First-principles data

- Au5Ni4 in C2/m: mBEEF (remark: doubtful) magnetic moment 0.27 μ_B/atom
- CrCo2PdN in P4/mmm: HSE calculated energy gap 0.00 eV
- Ta5Nb4 in Fmmm, uniaxial [010] strain of -2.25%: r²SCAN+SOC DOS near EF (about ±0.2 eV) 1.316 states/eV per atom
- Ni5CuGa4 in P4/mmm, ε_biax = -1.6% in the (001) plane: r²SCAN (remark: doubtful) energy relative to the unstrained structure 1.361 meV/atom
- PtCo3Ga4 in R3, spin-paired calculation: GGA-PBEsol DOS near EF (about ±0.4 eV) 0.864 states/eV per atom, total energy with respect to the ferromagnetically initialised solution 1.79 meV per Co atom
- Hf3CoBi in P21/m: r²SCAN mass density 12.85 g/cm3, mean nearest-neighbour distance 2.622 Å, a-axis lattice constant 7.640 Å, cell length b 3.918 Å, cell parameter along the c axis 7.661 Å, β (conventional cell) 115.1 deg
- Tl2MnF5 in P4/mmm: SOGGA11 DOS near EF (about ±0.2 eV) 0.194 states/eV per atom, spin polarisation in the vicinity of the Fermi level 100 %, maximum site-projected spin moment 3.638 μ_B
- LaAuCuGa2 in P4/nmm: r²SCAN DOS near EF (about ±0.2 eV) 0.533 states/eV per atom
- Hf2Ga3 in Cmcm, uniaxial [010] strain of -0.75%: GGA-PBEsol a-axis lattice constant 3.347 Å, cell length b 25.00 Å, cell parameter along the c axis 4.159 Å, mass density 10.81 g/cm3, mean nearest-neighbour distance 2.600 Å, d_min(Hf–first shell) 2.770 Å
- PtSnMoS6 in P3m1, on the lattice of PtSnMoSe6: r²SCAN+rVV10 DOS near EF (about ±0.2 eV) 0.309 states/eV per atom
- TiPt2SSe5 in P3m1: r²SCAN+D3(BJ) formation enthalpy -0.73 eV atom⁻¹
- BeCu2GeSe4 in Ama2: r²SCAN-L DOS near EF (about ±0.4 eV) 0.372 states/eV per atom
- C9H7P3 in P-1: r²SCAN+D3(BJ) (remark: doubtful: the cell isn't fully relaxed) volume per atom 13.1 Å^3/atom
- GaAsS4 in I-4: PET-OMat-S (machine-learned potential) elastic modulus C44 18.32 GPa, Poisson's ratio from the Hill-averaged bulk and shear moduli 0.218, aggregate compressional wave velocity VP 3.261 km s⁻¹, shear sound speed (polycrystalline) 1.959 km s⁻¹, Debye temperature derived from elastic moduli 218.6 K
- TaFeN4 in P21212: PET-OMat-S (machine-learned potential) formation enthalpy -0.12 eV atom⁻¹
- SrAu2 in P6/mmm: OFR2 DOS near EF (about ±0.2 eV) 0.308 states/eV per atom, avg. Fermi velocity vF 8.106 10⁵ m/s
- C15 HoAl2, +3.6% strain along the [001] axis, no transverse cell relaxation: GGA-PBEsol (remark: not the ground state) mean nearest-neighbour distance 2.907 Å, d_min(Al–first shell) 2.746 Å, longest center-to-vertex distance in the Al coordination polyhedron 2.795 Å
- Hf3V4N7 in C2/m, in the Hf3Nb4N7 lattice: GGA-PBEsol Debye temperature derived from elastic moduli 514.2 K
- Sr3Al2O6 in I4/mmm, +1.2% biaxial strain in the (100) plane: MS0 harmonic average of the effective mass of holes over crystal directions 1.098 m_0
- GeSc2Te4 in I-4m2: r²SCAN formation enthalpy -0.94 eV atom⁻¹
- CoNiPt2 in Pmmm, Pmmm ordered phase, 50% dissimilar pairs: r²SCAN magnetic moment 0.92 μ_B/atom
- Ta2NbGa2 in P4/mbm: LDA calculated energy gap 0.00 eV
- Ca2ZrSnS6 in P21/c, ε_biax = -0.8% in the (001) plane: r²SCAN volume per atom 22.0 Å^3/atom
- SrN6 in P21/m: r²SCAN B0 46 GPa [observed: SrN6 (Fddd): bulk modulus = 49.1 GPa]